Formula	Symmetry	Case	Theory	Remark	Result	experiment
HfZrO2Se2	Pmm2	at 10 GPa	PBEsol	-	longest Se–X distance (X = first-shell neighbor) 2.695 Å; relative volume change -8.167 %	-
Cd1 O4 V2	Cmcm, #63	-	r2SCAN	not the ground state; doubtful: it relaxed to a cell whose proportions differ from the given one's by over 8%	DOS near E<sub>F</sub> (about ±0.4 eV) 0.526 states/eV per atom; spin polarization P close to the Fermi level 99.97 %; modulus of rigidity (Hill average) 44.96 GPa; isotropic Young's modulus in the Voigt–Reuss–Hill (VRH) scheme 125.6 GPa; highest spin magnetic moment among all atomic sites 1.634 μ_B; Poisson's ratio (Hill) 0.397	Cd1 O4 V2 (I41/amd): ordered moment = 1.19 μB (powder, for V)
Pd5 Pt4	I4/mmm, #139	P = 6 GPa	r2SCAN	-	cell volume per atom 14.9 Å^3/atom	-
As2 S1 Se2	C2/m, #12	-	LDA+SOC	-	directionally averaged hole effective mass (harmonic mean) 0.423 m₀	-
S5 Ta1 Te1 Zr2	Cm, #8	(001)-plane biaxial strain: -0.5%	rVV10	doubtful	DOS near E<sub>F</sub> (about ±0.2 eV) 0.467 states/eV per atom	-
Al1 Au2 Ga1 Y1	P4/nmm, #129	-	SevenNet-l3i5 (machine-learned potential)	-	formation energy per atom -0.68 eV/atom	-
germanium diselenide	I-42d, #122	(110)-plane biaxial strain: -0.5%	HSE06	-	computed smallest valence-to-conduction band gap at the same k-point 2.811 eV; strain-induced change in total energy 0.172 meV per atom; average of the two in-plane principal stresses (tension taken as positive) -0.186 GPa	unstrained GeSe2 (P21/c): band gap = 2.5 eV (crystalline)
Cu1 In1 Ir1 Ti1	F-43m, #216	-	PBEsol	-	elastic constant C<sub>44</sub> 68.95 GPa; Poisson's ratio (Hill) 0.414	-
Mn1 Nb1 Zn6	P4/mmm, #123	-	r2SCAN	-	ρ<sub>calc</sub> 7.819 g cm⁻³; average nearest-neighbor distance 2.684 Å; a 3.929 Å; c-axis length 7.429 Å; mean Mn-site bond distance (CN = 12) 2.702 Å	-
Gd1 O12 Ti4 Y3	Pm, #6	-	HSE06	not the ground state	highest spin magnetic moment among all atomic sites 6.953 μ_B	-
Cr2 Ir1	Fd-3m, #227	(001)-plane biaxial strain: +1%	TM	-	DOS near E<sub>F</sub> (about ±0.2 eV) 0.747 states/eV per atom; strain-induced change in total energy 3.808 meV per atom; average of the two in-plane principal stresses (tension taken as positive) 5.030 GPa	-
ordered Hf<sub>0.5</sub>Ti<sub>0.5</sub>Au	C2/m, #12	uniaxially strained by +1.2% along [100]	PBEsol+DMFT	-	largest local d moment surviving at long times in the paramagnet 0.912 μ_B; largest instantaneous d-shell moment m<sub>inst</sub> 1.825 μ_B; m*/m<sub>band</sub> 1.805	-
Al1 La1 Pd1	P-6m2, #187	-	PET-OMAD-S (machine-learned potential)	doubtful: it relaxed to a cell whose proportions differ from the given one's by over 8%	bulk elastic modulus 70 GPa	-
Bi3 H4 Mn1 N1 S6	R3, #146	-	HSE06	-	ρ<sub>calc</sub> 4.853 g cm⁻³; average nearest-neighbor distance 2.027 Å; a 9.880 Å; c-axis length 10.83 Å; mean Bi-site bond distance (CN = 3) 2.580 Å	-
BaVS2H	P4/mmm	-	r2SCAN	-	formation energy per atom -1.34 eV/atom	-
Cd1 Pb1 S4 Tl2	P4<sub>2</sub>/mcm, #132	-	PBEsol	-	formation energy per atom -0.23 eV/atom	-
AgBi3S5	C2/m	-	r2SCAN	-	electron effective mass 0.32 m₀	-
Pb5 S1 Te5 Zn1	P3m1, #156	-	PBEsol	-	cell volume per atom 38.9 Å^3/atom	-
Pb1 Se4 Sn1 Zn2	Pmmm, #47	-	HSE06	-	computed E<sub>g</sub> 0.00 eV	-
barium platinate	Cmcm, #63	-	GLLB-SC	doubtful	electron effective mass 2.45 m₀	-
CuCl2	-	sheet	r2SCAN+D4	-	CBM depth below vacuum 6.29 eV	-
Bi2 P1 S1	R-3m, #166	at the lattice parameters of Bi<sub>2</sub>AsS	AM05	doubtful	DOS near E<sub>F</sub> (about ±0.2 eV) 0.523 states/eV per atom	-
PbTe	P63/mmc	-2% uniaxial strain along [0001]	WC	-	cell volume per atom 33.7 Å^3/atom	unstrained PbTe (Fm-3m): volume = 33.73 Å³/atom (diffraction)
C1 Ga1 Ta1 Zr1	P-6m2, #187	-	r2SCAN	-	DOS near E<sub>F</sub> (about ±0.4 eV) 0.363 states/eV per atom	-
HfCuSi	P63/mmc	-	PET-OMat-S (machine-learned potential)	-	modulus of rigidity (Hill average) 74.23 GPa; isotropic Young's modulus in the Voigt–Reuss–Hill (VRH) scheme 188.9 GPa; elastic constant C<sub>11</sub> 281.3 GPa; elastic constant C<sub>12</sub> 79.07 GPa; elastic constant C<sub>13</sub> 115.5 GPa; elastic constant C<sub>33</sub> 134.4 GPa	-
C<sub>3</sub>H<sub>6</sub>N<sub>8</sub>	P-1, #2	P = 4 GPa	HSE06+D3(BJ)	-	computed smallest valence-to-conduction band gap at the same k-point 5.224 eV	-
3R-calcium disilicide	-	-	MACE-MPA-0 (machine-learned potential)	-	modulus of rigidity (Hill average) 44.88 GPa; isotropic Young's modulus in the Voigt–Reuss–Hill (VRH) scheme 111.5 GPa; elastic constant C<sub>11</sub> 131.2 GPa; elastic constant C<sub>12</sub> 47.77 GPa; elastic constant C<sub>13</sub> 30.70 GPa; elastic constant C<sub>33</sub> 167.2 GPa	-
Br2 Cl2 Mg1 Rb2	I4/mmm, #139	-	LDA	-	lowest q = 0 optical phonon frequency ν<sub>opt</sub> (minus sign if imaginary) 49.68 cm^-1	-
Cu1 O8 V3	C2/m, #12	(010)-plane biaxial strain: +1%	PBEsol	-	computed E<sub>g</sub> 0.00 eV	-
Mg2 Sn1 Y3	P-3m1, #164	at the lattice parameters of Mg<sub>2</sub>Y<sub>3</sub>Al	HSE06	-	DOS near E<sub>F</sub> (about ±0.2 eV) 0.418 states/eV per atom	-
V4 W1	I4/m, #87	-	HSE06	-	elastic constant C<sub>33</sub> 356.7 GPa; elastic constant C<sub>44</sub> 14.82 GPa; Poisson's ratio (Hill) 0.429; aggregate compressional wave velocity V<sub>P</sub> 5.372 km/s; transverse sound velocity v<sub>t</sub> of the polycrystalline aggregate 1.889 km/s; θ<sub>D</sub> from elastic constants 267.9 K	-
La4 P2 Sb1 Se1	P2/m, #10	-	r2SCAN	-	ρ<sub>calc</sub> 5.695 g cm⁻³; average nearest-neighbor distance 3.057 Å; a 7.562 Å; unit-cell parameter b 4.372 Å; c-axis length 7.645 Å; cell angle beta (conventional cell) 109.3 deg	-